Calculations on TiWC (space group P3m1) ((10-10) in-plane biaxial strain of +1%) with SevenNet-0 (machine-learned potential) yield a volume of 13.1 Å³ per atom.
Calculations on PtPdSi2 (space group P2_1/m) ((010) in-plane biaxial strain of -3%) with PET-OMat-S (machine-learned potential) yield a volume of 14.8 Å³ per atom.
With DFT-PBEsol, we obtain for ThIr2Si2 (space group P4/nmm) ((001) in-plane biaxial strain of +1.5%) a volume of 17.3 Å³ per atom.
With DFT-PBEsol, we obtain for LaPt3B (space group Pm-3m) (pressure: 4 GPa) a volume of 16.3 Å³ per atom.
With MACE-MPA-0 (machine-learned potential), we obtain for Li2BiPO6 (space group R3) a volume of 10.8 Å³ per atom.
Calculations on TaPtTe4 (space group P2/m) with PBE+D3(BJ) yield a volume of 26.0 Å³ per atom.
Calculations on CdAlInTe4 (space group I-4) (at 2 GPa) with DFT-PBE yield a volume of 33.1 Å³ per atom.
With PET-OMAD-S (machine-learned potential), we obtain for GeBiInSe4 (space group I-4m2) a volume of 25.2 Å³ per atom.
In the lab, SrCd (Pm-3m) shows a volume of 32.07 Å³/atom (diffraction). With SevenNet-l3i5 (machine-learned potential), we obtain for SrCd (space group Pm-3m) a volume of 33.9 Å³ per atom.
In the lab, unstrained SrTiO3 (Pm-3m) shows a volume of 11.85 Å³/atom (diffraction). With DFT-PBEsol, we obtain for cubic strontium titanium oxide (space group Pm-3m) (under uniaxial strain of -3% in the [111] direction) a volume of 11.7 Å³ per atom.
With DFT-PBEsol, we obtain for Sn4C3Ge (space group P3m1) a volume of 18.5 Å³ per atom.
Calculations on V2SiN2S2 (space group P-6m2) ((0001) in-plane biaxial strain of -1.6%) with DFT-PBE yield a volume of 11.4 Å³ per atom.
With DFT-PBEsol, we obtain for Fe2CoNi (space group P4/mmm) ((001) in-plane biaxial strain of +2%) a volume of 11.1 Å³ per atom.
With PET-OMat-S (machine-learned potential), we obtain for WNi (space group P4/mmm) (-2.4% biaxial strain in the (001) plane) a volume of 13.2 Å³ per atom.
With DFT (LDA), we obtain for HfTi5N6 (space group C2/m) ((010) in-plane biaxial strain of +1.6%) a volume of 9.7 Å³ per atom.
Calculations on Fe5Ni2 (space group C2/m) (+2.4% biaxial strain in the (001) plane) with EAM (force field) yield a volume of 11.5 Å³ per atom.
With DFT-PBE, we obtain for SnPbTeSe (space group Cm) a volume of 31.5 Å³ per atom.
With DFT (LDA), we obtain for BaSrZr2O6 (space group P4/mmm) a volume of 14.1 Å³ per atom.
Calculations on TiCoGa5 (space group P4/mmm) with rev-vdW-DF2 yield a volume of 15.3 Å³ per atom.
With PET-OMat-S (machine-learned potential), we obtain for AuBe5-type ZrNi5 a volume of 12.4 Å³ per atom.
Calculations on CdHg3Zn2O6 (space group P3m1) (pressure: 3 GPa) with DFT-r2SCAN yield a volume of 14.8 Å³ per atom.
With SevenNet-0 (machine-learned potential), we obtain for Rb2WCl3I3 (space group R3m) a volume of 38.8 Å³ per atom.
Calculations on ordered Si3.5Ge1.5C2 (space group Imm2) with MACE-MPA-0 (machine-learned potential) yield a volume of 14.2 Å³ per atom.
In the lab, unstrained LiAlO2 (P41212) shows a volume of 10.43 Å³/atom (345 K, diffraction). Calculations on alpha-lithium metaaluminate (under uniaxial strain of +0.8% in the [1-100] direction) with DFT-PBE yield a volume of 8.3 Å³ per atom.
As measured, AlBO3 (R-3c) has a volume of 7.91 Å³/atom (diffraction). Calculations on calcite-type aluminium orthoborate (space group R-3c) with AM05 yield a volume of 8.0 Å³ per atom.
Calculations on K2TeCl3I3 (space group R3m) with PET-OMat-S (machine-learned potential) yield a volume of 41.0 Å³ per atom.
With PET-OMat-S (machine-learned potential), we obtain for HfZr2Ti2N5 (space group Immm) ((001) in-plane biaxial strain of +0.5%) a volume of 11.2 Å³ per atom.
When Sr3Ga2O5Cl2 (P21) is measured, the volume is 18.25 Å³/atom (diffraction). Calculations on Sr3Ga2O5Cl2 (space group I4/mmm) with DFT (LDA) yield a volume of 14.6 Å³ per atom.
With DFT-r2SCAN, we obtain for CuAlPt2F12 (space group P-1) a volume of 12.2 Å³ per atom.
With PET-OMAD-S (machine-learned potential), we obtain for ordered Sc0.6In0.4N (space group C2/m) a volume of 11.7 Å³ per atom.
Calculations on WMoC (space group P3m1) with PET-OMat-S (machine-learned potential) yield a volume of 12.6 Å³ per atom.
Calculations on CsCaI2Br (space group Pmmm) with DFT (LDA) yield a volume of 37.3 Å³ per atom.